DFT results

## PbSb2O6 (space group P-31m)
DFT-r2SCAN results
volume: 14.7 Å³/atom
expt.: volume 14.49 Å³/atom (diffraction)

## Ti₄GaC₃ (space group P6₃/mmc, No. 194), -2% biaxial strain in the (0001) plane
PET-OMAD-S (machine-learned potential) results
volume: 11.3 Å³/atom

## CoIrNiSi₆ (space group P3m1, No. 156)
OFR2 results
volume: 13.5 Å³/atom

## rutile MoO₂ (space group P4₂/mnm, No. 136)
DFT-PBEsol results
volume: 11.2 Å³/atom
expt.: volume 11.02 Å³/atom (diffraction)

## Ti₂Ir (space group Fd3̄m, No. 227)
PET-OMAD-S (machine-learned potential) results
volume: 16.0 Å³/atom

## NaLaHf₂O₆ (space group R3, No. 146)
optB88-vdW results
volume: 13.5 Å³/atom

## NaGeBiTe₃ (space group P3m1, No. 156), +2% uniaxial strain along [0001]
DFT-PBEsol results
volume: 30.1 Å³/atom

## Ca₂WSeO₈ (space group P2/c, No. 13)
DFT-r2SCAN results
volume: 12.8 Å³/atom

## Ru (space group Fm3̄m, No. 225), -1% biaxial strain in the (111) plane
rSCAN results
volume: 13.4 Å³/atom
expt.: unstrained Ru (P63/mmc): volume 13.55 Å³/atom (diffraction)

## NbTe₄ (space group P4/mcc, No. 124)
DFT-r2SCAN results
volume: 30.2 Å³/atom
expt.: volume 28.88 Å³/atom (diffraction)

## Sn4HgSe5 (space group I4/mmm)
DFT-PBEsol results
volume: 25.6 Å³/atom

## Sc2IrCo (space group I41/amd)
DFT-PBEsol results
volume: 15.5 Å³/atom